monoclinic Hg₃S₂Te(010) surface [Cc, No. 9], 13.0 Å film
functional: HSE06
calculated energy band gap: 1.05 eV

trigonal Mg₂P₂Sr(112̄0) surface [P3̄m1, No. 164], 10.7 Å film
functional: HSE12s
calculated energy band gap: 1.98 eV

Ti4AuAsN2 [P-6m2], (11-20) surface, 7.7 Å film
functional: r²SCAN+D3(BJ)-ATM
calculated energy band gap: 0.00 eV

orthorhombic ordered Al₀.₅In₀.₅S [Pmn2₁, No. 31]
functional: PBEsol
calculated energy band gap: 1.66 eV

tetragonal stannous sulfide(001) surface [P4/nmm, No. 129], 11.8 Å film
functional: HISS
calculated energy band gap: 1.59 eV
experiment: bulk SnS (herzenbergite, Pnma): band gap = 1.1 eV (indirect)

monoclinic ordered Pd₂NiSi₂.₅Ge₁.₅ [Cm, No. 8]
functional: SG4
calculated energy band gap: 0.00 eV

rhombohedral copper disulphide(112̄0) surface [R3̄m, No. 166], 12.7 Å film
functional: r²SCAN+D3(BJ)-ATM
calculated energy band gap: 0.00 eV
experiment: bulk CuS2 (Pa-3): band gap = 0 eV (a metal, no gap)

orthorhombic diindium trisulfide [Pbam, No. 55], free-standing 2D crystal, 2 layers
functional: rev-vdW-DF2
calculated energy band gap: 1.54 eV
experiment: bulk In2S3 (β, I41/amd): band gap = 2.1 eV (indirect)

rhombohedral zinc germanium dinitride(112̄0) surface [R3m, No. 160], 9.6 Å film
functional: HSE06
calculated energy band gap: 1.36 eV
experiment: bulk ZnGeN2 (Pna21): band gap = 3.2 eV

monoclinic ordered W₀.₅Mo₀.₅S₁.₅Te₀.₅ [Pm, No. 6]
functional: GW (G0W0 from PBE)
calculated energy band gap: 0.96 eV

gamma-trisilicon tetranitride [Fd3̄m, No. 227]
functional: GW (G0W0 from r²SCAN)
calculated energy band gap: 5.11 eV
experiment: band gap = 5.05 eV

monoclinic Cl₄GaOTa [C2, No. 5], free-standing 2D crystal, 1 layer
functional: r2SCAN
calculated energy band gap: 2.17 eV

Rh2In2Sn [P-3m1]
functional: r2SCAN
calculated energy band gap: 0.00 eV

monoclinic Pt₅Sn(100) surface [C2/m, No. 12], 16.7 Å film
functional: optPBE-vdW
calculated energy band gap: 0.00 eV

orthorhombic Al₂Co₃GaMn₃Ta₃ [Imm2, No. 44]
functional: HSE06
calculated energy band gap: 1.36 eV

HfIrSn, (110)-oriented slab, about 9 Å thick
functional: r2SCAN
calculated energy band gap: 0.00 eV

RuN2 [Pnnm]
functional: WC
calculated energy band gap: 0.00 eV

TlTaF6 [Fm-3m], (001) surface, 9.4 Å film
functional: HISS
calculated energy band gap: 7.44 eV

IrNi5Zn4 [P4/mmm], (110) surface, 3.7 Å film
functional: HSE06
calculated energy band gap: 0.00 eV

orthorhombic thallium manganese trichloride(010) surface [Pnma, No. 62], 3.8 Å film
functional: HSE06
calculated energy band gap: 5.05 eV

tetragonal Al₂GeMgN₄(100) surface [I4̄2m, No. 121], 11.3 Å film
functional: r²SCAN-L
calculated energy band gap: 0.17 eV

Ru2Co2NiAl5 [Amm2]
functional: HSE06
calculated energy band gap: 0.00 eV

CuHfSi₄Zr, (001)-oriented slab, about 7 Å thick (on the ordered crystal's own axes), with Au for the outermost Cu
functional: HISS
calculated energy band gap: 0.00 eV

monoclinic ordered Cd₀.₇₅Mg₀.₂₅S [Cm, No. 8]
functional: GW (G0W0 from HSE06)
calculated energy band gap: 2.80 eV